First-principles data

Calculations on Ca$_{2}$ZrTiO$_{6}$ (P4/mmm) with rigid-ion Morse (force field) (remark: without LO-TO splitting) yield a highest Γ-point phonon frequency of 1045 cm-1.

In experiments on unstrained Co3O4 (cubic spinel, Fd-3m), a = 8.084 Å (powder XRD). In experiments on unstrained Co3O4 (spinel, Fd-3m), the density is 6.0591 g/cm³ (301 K). Calculations on cobalt(II,III) oxide (Fd$\bar{3}$m) (+2.4% biaxial strain in the (111) plane) with DFT-PBEsol yield an a-axis lattice constant of 8.038 Å, a crystal density of 6.168 g/cm³, a mean distance to the closest neighbouring atom of 1.907 Å, a shortest O nearest-neighbour distance of 1.903 Å, a largest O–ligand distance in the first coordination shell of 1.927 Å and an out-of-plane strain ε$_{⊥}$ for the (111) orientation of -2.394 %.

Calculations on lead zirconate (P4mm) (-0.75% biaxial strain in the (001) plane) with DFT-PBEsol (remark: without LO-TO splitting) yield a highest Γ-point phonon frequency of 557 cm-1.

With DFT-r2SCAN, we obtain for hafnium germanate (P$\bar{4}$m2) an electron effective mass m* of 0.29 m0.